compound & symmetry & case & functional & remark & result & experiment \\
\hline
IrNbS & #31 & - & PET-MAD-S 1.6+D3(BJ) (machine-learned potential) & - & formation enthalpy -0.51 eV per atom & - \\
Cu$_{3}$AsP$_{2}$Cl$_{2}$ & #42 & under 1.5 GPa & PBE & - & longest As bond length in the first coordination shell 2.291 Å; relative volume variation -3.032 % & - \\
ordered GaAs$_{0.75}$P$_{0.25}$ & #215 & - & PBE & - & calculated E$_{gap}$ 0.48 eV & GaAs0.75P0.25 (alloy, F-43m): band gap = 1.72 eV (film, photoluminescence) \\
GeSb$_{2}$S$_{2}$Te$_{2}$ & #44 & - & r2SCAN & - & unit cell dimension a 5.607 Å; unit-cell parameter b 6.053 Å; unit cell dimension c 11.86 Å; ρ 5.242 g/cm3; average nearest-neighbour interatomic distance 2.583 Å & - \\
CaAl$_{2}$HfO$_{6}$ & #44 & +2.4% uniaxial strain parallel to [100] & HSE06@PBE & - & calculated E$_{gap}$ 6.00 eV & - \\
InGaS2Te & Imm2 & - & r2SCAN & doubtful & directional harmonic mean hole mass ⟨1/m$_{h}$*⟩⁻¹ 0.667 m₀ & - \\
NaMnNbO$_{4}$ & #95 & - & PBE+U & - & unit cell dimension a 6.491 Å; unit cell dimension c 8.754 Å & - \\
K$_{2}$CdHgCl$_{6}$ & #123 & - & PBEsol & - & formation enthalpy -1.29 eV per atom & - \\
Y$_{2}$Cr$_{3}$Ge$_{5}$ & #15 & - & PBE & - & highest spin magnetic moment among all atomic sites 2.220 μ_B & - \\
Mg5Zn2O7 & C2/m & - & r2SCAN & without LO-TO splitting & highest-frequency Γ mode without LO–TO splitting 591 cm^-1 & - \\
Gd$_{2}$MnCoPb$_{2}$ & #115 & - & PBEsol & - & mean atomic volume 22.6 A^3/atom & - \\
PbSiO3 & Pm-3m & - & vdW-DF2 & - & K$_{0}$ 178 GPa & PbSiO3 (P2/c): bulk modulus = 52 GPa (synchrotron X-ray diffraction in a diamond anvil cell with helium) \\
LiBiNb2O6 & P4/mmm & - & PBE & - & formation enthalpy -2.01 eV per atom & - \\
MgZrRuIn & P4mm & -1.5% uniaxial strain along [110] & PBEsol & - & mean strain normal to the load axis 0.613 % & - \\
ordered InSe$_{0.75}$S$_{0.25}$ & #156 & - & PBE+D3(BJ) & - & frequency of the lowest Γ-point optical mode (negative values denote imaginary frequencies) 17.79 cm^-1 & - \\
antifluorite K$_{2}$Te & - & biaxial ε$_{∥}$ = +0.5%, (110) plane & LDA & - & strain-induced change in total energy 0.181 meV per atom; mean in-plane stress (negative in compression) 0.136 GPa & - \\